[r2SCAN] CaTi5Ag (Cmc21): theoretical bandgap energy = 0.00 eV
[r2SCAN+rVV10] Ni2GeTe5 (P63/mmc): theoretical bandgap energy = 0.00 eV
[r2SCAN] Ca3Zn2O5 (Pmn21): theoretical bandgap energy = 1.17 eV
[r2SCAN+U+rVV10] orthorhombic BiNi3O6 (No. 19): theoretical bandgap energy = 0.00 eV
[r2SCAN+rVV10] GeSb2Se7 (P1): theoretical bandgap energy = 0.56 eV
[r2SCAN] orthorhombic SrMg4O5 (No. 63): theoretical bandgap energy = 3.36 eV
[r2SCAN] rhombohedral Sc3MgH6 (No. 166): theoretical bandgap energy = 0.00 eV
[r2SCAN+rVV10] trigonal AlGeSe (No. 164): theoretical bandgap energy = 0.86 eV
[r2SCAN] hexagonal LaCmAu2 (No. 194): theoretical bandgap energy = 0.00 eV
[r2SCAN] hexagonal RhSeF (No. 186): theoretical bandgap energy = 1.40 eV
[r2SCAN] cubic Hf3Ti4Fe16In (No. 215): theoretical bandgap energy = 0.00 eV
[DD-r2SCANH with spin-orbit coupling] beta-InSe (No. 194): theoretical bandgap energy = 1.50 eV [measured: band gap = 1.34 eV (as the energy of the lowest free exciton, at 17 K, by optical absorption, on a single crystal)]
[HSE06 with spin-orbit coupling] orthorhombic BaTa2Se2S2 (No. 25): theoretical bandgap energy = 0.83 eV
[r2SCAN+U+rVV10] monoclinic HoCoFeCl7 (No. 5) (remark: 4f levels left out): theoretical bandgap energy = 2.51 eV
[r2SCAN] cubic ReN (No. 216): theoretical bandgap energy = 0.00 eV
[r2SCAN] tetragonal MoCrB2 (No. 109): theoretical bandgap energy = 0.00 eV
[r2SCAN+rVV10] MoMn3As3 (C2/m): theoretical bandgap energy = 0.00 eV
[r2SCAN] orthorhombic CaZnUO5 (No. 29): theoretical bandgap energy = 2.16 eV
[HSE06] chabazite-type AlPO4: theoretical bandgap energy = 7.50 eV [measured: AlPO4 (phase not stated): optical gap = 8.1 eV]
[r2SCAN+rVV10] monoclinic CuPtS2 (No. 4): theoretical bandgap energy = 0.19 eV
[GW (G0W0@r2SCAN)] KLi3Ti2F12 (R-3c), start: r²SCAN: theoretical bandgap energy = 9.89 eV
[HSE06] orthorhombic BaCuO2 (No. 62): theoretical bandgap energy = 3.08 eV
[HSE06] monoclinic Rb7Li5Cd3Mn2Fe2Se14 (No. 5): theoretical bandgap energy = 2.37 eV
[r2SCAN] tetragonal Rh6BeAl5 (No. 123): theoretical bandgap energy = 0.00 eV